ordered Sn0.125Si0.375Ge0.5 (space group R3m) was studied in LDA, where its V/N equals 22.9 Å3/atom.
Within PBE, hafnium silicate (space group I-4m2) is found to have a V/N of 11.4 Å3/atom. In experiments on HfSiO4 (I41/amd), the volume is 10.73 Å³/atom (diffraction).
Within SevenNet-l3i5 (machine-learned potential), ordered LiTa0.5Nb0.5O3 (space group C2) (+1% equibiaxial strain in (100)) is found to have a V/N of 12.9 Å3/atom.
Within PET-MAD-S 1.6 (machine-learned potential), ordered LaAg2Mg0.5Cd0.5 (space group P4/mmm) is found to have a V/N of 23.3 Å3/atom.
Within PBE, 2H-gallium arsenide is found to have a V/N of 23.7 Å3/atom. Experimentally, GaAs (F-43m) has a volume of 22.59 Å³/atom (diffraction).
Within PET-OMat-S (machine-learned potential), Co2Ni3Cu2 (space group Cm) (+1.6% uniaxial strain along [001]) is found to have a V/N of 11.1 Å3/atom.
Within PBE+D3(BJ), NbPBr (space group P-6m2) is found to have a V/N of 19.3 Å3/atom.
ordered In0.5Ga0.5Se0.75Te0.25 (space group P3m1) was studied in PBE+D3(BJ), where its V/N equals 28.1 Å3/atom.
Co3Ni2Si10 (space group R-3m) (-3% equibiaxial strain in (11-20)) was studied in LDA, where its V/N equals 12.0 Å3/atom.
Within SevenNet-0 (machine-learned potential), Ge2Ni2Th (space group P4/nmm) is found to have a V/N of 16.9 Å3/atom.
Fe2Co2Ni (space group R3m) was studied in MACE-MPA-0 (machine-learned potential), where its V/N equals 11.4 Å3/atom.
Within rev-vdW-DF2, perovskite-type rubidium niobate (space group Amm2) (uniaxial [001] strain of +2.4%) is found to have a V/N of 14.3 Å3/atom. Measurements on unstrained RbNbO3 (Amm2) find a volume of 13.63 Å³/atom (300 K, diffraction).